Formula & Space group & System & observed & Theory & Remark & Calculated smallest direct gap [eV] \\
\hline
Ba$_{2}$Ca$_{2}$O$_{2}$SeTe & #156 & - & - & hybrid DFT (HSE06) & - & 2.991 \\
monoclinic HfO$_{2}$ & #14 & at 6 GPa & HfO2 (monoclinic, P21/c) at ambient pressure: smallest direct gap 5.61 eV (powder, 300 K, diffuse reflectance) & RS-DDH & - & 6.377 \\
KNa$_{2}$P & #59 & +1.5% (001) biaxial strain & - & RS-DDH & - & 1.094 \\
ordered In$_{0.5}$Al$_{0.5}$Bi & #115 & same cell size and shape as InAlSb$_{2}$ & - & HISS+SOC & doubtful: the gap is so narrow that the bands may be crossed or inverted & 0.098 \\
HfSe$_{2}$ & #62 & - & HfSe2 (1T, P-3m1): smallest direct gap 2.02 eV (reflectivity) & hybrid DFT (HSE06) & - & 0.839 \\
TiPtS2Se2 & C2/m & - & - & hybrid DFT (HSE06) & - & 0.811 \\
Na$_{2}$ThAs$_{2}$ & #164 & - & - & hybrid DFT (HSE06) & - & 2.090 \\
InP & - & +2% (110) biaxial strain & unstrained InP (F-43m): band gap 1.35 eV (300 K) & MGGAC & - & 1.463 \\